Computed values

| crystal | symmetry | theory | volume per atom [Å³/atom] | experimental value |
|---|---|---|---|---|
| lithium cyanide (LiCN) | Pnma | PBE | 18.3 | volume = 17.69 Å³/atom (diffraction) |